Formula & Symmetry & System & Method & Remark & Result & lab value \\
\hline
YRhH6 & R-3m & - & DFT-HSE06 & - & lowest zone-centre optic mode frequency (negative when imaginary) 81.61 cm⁻¹ & - \\
Na3BiSb2Te6 & C2/m & - & PET-MAD-S 1.6 (machine-learned potential) & - & polycrystalline shear modulus in the Voigt-Reuss-Hill approximation 17.38 GPa; Young's modulus (Voigt–Reuss–Hill average) 43.40 GPa; maximum phonon frequency at Γ (simulation cell) 152.6 cm⁻¹; ΔH_mix relative to NaBiTe2 (R-3m) and NaSbTe2 (R-3m) 0.161 meV/atom; VRH Poisson's ratio 0.248; speed of sound (longitudinal, polycrystalline) 3.064 km/s & - \\
ScBiSb2Se2Te4 & Pm & +1.5% biaxial strain in the (010) plane, other dimensions held & PET-MAD-S 1.6+D3(BJ) (machine-learned potential) & - & lowest zone-centre optic mode frequency (negative when imaginary) 35.68 cm⁻¹ & - \\
calcium indium sulfide (CaIn2S4) & Cccm, no. 66 & - & DFT-r2SCAN & - & average electron effective mass 0.29 m_0 & - \\
alpha-AlF3 & R-3c & - & DFT-r2SCAN & - & B0 46 GPa & bulk modulus 53.06 GPa (powder, 295 K, diamond-anvil X-ray diffraction) \\
SnPbCl4 & P-1 & - & B1WC & doubtful: it includes the strain energy of another functional's geometry & ΔH_mix relative to PbCl2 (P21/m) and SnCl2 (P21/m) 3.333 meV/atom & - \\
B4PAsSb2 & Pmm2 & at 2 GPa & DFT (LDA) & - & volume per atom 14.5 Å^3/atom & - \\
SnHf4C2Se & P-6m2, no. 187 & - & DFT-r2SCAN & - & formation energy from the elements -1.09 eV per atom & - \\
BaCaZn2Ge2 & Imm2 & - & DFT-PBEsol & - & B0 50 GPa & - \\
ZnCd3SeTe3 & R3m, no. 160 & -2.25% biaxial strain in the (10-10) plane & Stillinger-Weber (force field) & - & E_strained − E_unstrained 8.822 meV/atom; average in-plane stress (σxx + σyy)/2 (tensile > 0) -2.043 GPa & - \\
SnGe3Si & Imm2, no. 44 & - & SOGGA & - & formation energy from the elements 0.06 eV per atom & - \\
hafnium zirconium platinum telluride (HfZrPtTe6) & P3m1, no. 156 & - & rVV10 & - & elastic stiffness c33 41.64 GPa; elastic stiffness c44 16.19 GPa; VRH Poisson's ratio 0.251 & - \\